formula; symmetry; expt.; theory; remark; ΔE_f [eV atom⁻¹]
MoHfN; P3m1; -; PW91; -; -0.81
AuRu; P-6m2; -; PET-MAD-S 1.6 (machine-learned potential); -; 0.50
InAlN2; R3m; -; LDA; -; -0.87
vacancy-ordered double perovskite rubidium hexachloroplatinate; -; formation enthalpy -1245.6 kJ/mol, or -1.4344 eV/atom (298 K); PBEsol; -; -1.31
In2AgNi3; P-6m2; -; PBE; doubtful: it includes the strain energy of another functional's geometry; 0.00
W2VN3; P-6m2; -; PET-OMat-S (machine-learned potential); -; -0.60
InScN2; R-3m; -; r2SCAN; -; -1.06
SnNi2Ag; Fm-3m; -; LDA; -; -0.10
3C-silicon carbide; F-43m; formation enthalpy -62.7 kJ/mol (3C, 298 K); PET-OMAD-S (machine-learned potential); -; -0.27
iridium diselenide; P4_2/mnm; -; LDA; -; -0.08
Al2MoTi; I4/mmm; -; PET-OMat-S (machine-learned potential); -; -0.31
AlB2N2P; I-4m2; -; PBEsol; -; -0.69
InTi2C MAX phase; -; -; PBEsol; -; -0.77
W2BSi; P-6m2; -; LDA; doubtful: it includes the strain energy of another functional's geometry; -0.09
AgRu3; P4/mmm; -; LDA; -; 0.36
Sn2Cu3Pd3; P-6m2; -; AM05; -; -0.30
InAlTi6C2; Fm-3m; -; PBEsol; -; -0.64
MoP; P-6m2; -; r2SCAN; -; -0.71
Ag2InSn; P4/mmm; -; LDA; -; 0.07
IrCu; P4/mmm; -; PBE; -; 0.28
PdMgLiSb; F-43m; -; r2SCAN; -; -0.61
ZrHfCSi; P4/mmm; -; r2SCAN; -; -0.50
LuNi2Si2; I4/mmm; -; LDA; doubtful: it includes the strain energy of another functional's geometry; -0.89
ScIn2N3; P-3m1; -; MACE-MPA-0 (machine-learned potential); -; -0.47
boron phosphide; P-6m2; BP (cubic, F-43m): formation enthalpy -29 kcal/mol, or -0.629 eV/atom (295 K, from violet phosphorus); r2SCAN; -; 0.99
LiZnGe; P63mc; -; LDA; -; -0.18
Al2Mo3Ti3; R32; -; PET-OMat-S (machine-learned potential); -; -0.27
Hf2ZrC2N; I4mm; -; rev-vdW-DF2; doubtful: it includes the strain energy of another functional's geometry; -1.43
WVN2; P-6m2; -; PBEsol; -; -0.93
Ta2VMoC2; P3m1; -; PBEsol; -; -0.50
Co2CdGe; Fm-3m; -; r2SCAN; -; 0.28
EuGe2-type calcium disilicide; -; CaSi2 (6-layer polytype, R-3m): formation enthalpy -113.4 kJ/mol (powder, 298 K, Knudsen effusion mass spectrometry and microbalance); WC; -; -0.45